Calculated properties

At the r²SCAN level, Tl6Sb5Bi (space group P-4m2) shows a V/N of 38.1 A^3/atom. According to PBEsol, Bi3In2Ag2Au3 (space group C2/m) has a V/N of 23.7 A^3/atom. According to PBE, disodium acetylide (NaC) (space group I41/acd) (ε_biax = +2.25% in the (001) plane) has a V/N of 18.7 A^3/atom. Experiment gives unstrained NaC (I41/acd) a volume of 18.29 Å³/atom (diffraction). According to PBEsol, pyrite FeS2 (space group Pa-3) has a V/N of 12.7 A^3/atom. As measured, FeS2 (Pa-3) has a volume of 13.25 Å³/atom (diffraction). According to SevenNet-0 (machine-learned potential), HfGe3O8 (space group Pmmm) has a V/N of 10.5 A^3/atom. At the PBEsol level, HgCd5Se2Te4 (space group P3m1) shows a V/N of 32.2 A^3/atom. According to PBEsol, cubic spinel cobalt ferrite (remark: doubtful: the run may have ended in a false, metastable or unconverged electronic or spin state) has a V/N of 9.2 A^3/atom. At the PBE level, MgHgBi (space group F-43m) shows a V/N of 29.7 A^3/atom. According to rigid-ion Morse (force field), SnTiSr2O6 (space group P4/mmm) has a V/N of 12.8 A^3/atom. According to PET-MAD-S 1.6 (machine-learned potential), SiGe7 (space group Amm2) (+1% strain applied along the [010] axis) has a V/N of 22.6 A^3/atom. At the LDA level, Cd3MgO4 (space group P3m1) (-0.5% strain applied along the [0001] axis) shows a V/N of 14.7 A^3/atom. According to PBE, AuHf2 (space group I4/mmm) (ε_biax = -0.75% in the (001) plane) has a V/N of 20.4 A^3/atom. In experiments on unstrained AuHf2 (I4/mmm), the volume is 20.19 Å³/atom (diffraction).